Calculated properties

| crystal | symmetry | system | functional | remark | result | experiment |
|---|---|---|---|---|---|---|
| KNaI2 | P4/mmm | - | DFT (PBEsol) | - | shear modulus (Hill average) 7.21 GPa; Young's modulus (Hill average) 18.53 GPa; highest zone-centre vibration of the computed cell 138.2 cm⁻¹; energy of mixing from NaI and KI in the Fm-3m structure 28.94 meV/atom; Poisson's ratio (Hill average) 0.285; longitudinal speed of sound in a polycrystal 2.643 km/s | - |
| 4H-ZnS | - | P63mc before relaxation | PET-OMAD-S (machine-learned potential) | without LO-TO splitting | top optical phonon 336 cm⁻¹ | ZnS (F-43m): highest zone-centre phonon = 277 cm⁻¹ (Raman scattering at room temperature) |
| zinc-blende ZnTe | - | under biaxial strain of -3.6% in the (001) plane | LAK | - | hole mass (harmonic mean over directions) 0.237 m_e; energy relative to the unstrained cell 19.69 meV/atom; mean in-plane stress, positive in tension -2.612 GPa | unstrained ZnTe (F-43m): hole mass = 0.68 m_e |
| ordered In$_{0.5}$Al$_{0.5}$P$_{0.5}$Sb$_{0.5}$ | P3m1 | - | DFT (PBEsol) | without LO-TO splitting | top optical phonon 404 cm⁻¹ | - |
| SnBiAu$_{2}$ | P-6m2 | - | DFT (PBE) | - | density of states within about 0.2 eV of the Fermi level 0.460 states/eV per atom | - |
| Ga2AlAs3 | I-4m2 | - | DFT (LDA) | - | volume 22.2 Å³ per atom | - |
| Sn4TeSe3 | Pm-3m | - | DFT (PBE) | - | calculated band gap 0.00 eV | - |
| AgCdSb | F-43m | same cell size and shape as MgAgSb | DFT (PBEsol) | - | calculated band gap 0.00 eV | - |
| rock-salt NbC | - | under biaxial strain of +1% in the (001) plane | MACE-MPA-0 (machine-learned potential) | - | volume 11.6 Å³ per atom | unstrained NbC (Fm-3m): volume = 11.16 Å³/atom (diffraction) |
| NaSbF6 | Fm-3m | +1.5% uniaxial strain along [111] | HSE06@PBE | - | calculated band gap 7.70 eV | - |
| C54 TiSi$_{2}$ | Fddd | under biaxial strain of +1% in the (001) plane | PW91 | - | density of states within about 0.2 eV of the Fermi level 0.364 states/eV per atom | - |
| CsCl-type CdLa | - | - | DFT (PBEsol) | - | bulk modulus 51 GPa | - |
| TiCoCu2 | P4mm | - | optB88-vdW | doubtful | density of states within about 0.2 eV of the Fermi level 0.625 states/eV per atom | - |
| alpha-Sn | Fd-3m | under biaxial strain of +1.5% in the (110) plane | PW91 | - | density of states within about 0.2 eV of the Fermi level 0.098 states/eV per atom; energy relative to the unstrained cell 3.535 meV/atom; mean in-plane stress, positive in tension 1.039 GPa | - |
| 2H-SnS$_{2}$ | P-3m1 | under biaxial strain of +0.5% in the (0001) plane | PBE+D3(BJ) | - | calculated smallest direct gap 1.549 eV | unstrained SnS2 (CdI2 type, P-3m1): smallest direct gap = 2.88 eV (single crystal, forbidden direct transitions, optical absorption) |
| ilmenite-type MgGeO3 | R-3 | - | DFT (PBEsol) | without LO-TO splitting | top optical phonon 686 cm⁻¹ | highest zone-centre phonon = 722 cm⁻¹ (powder, Raman and infrared spectroscopy) |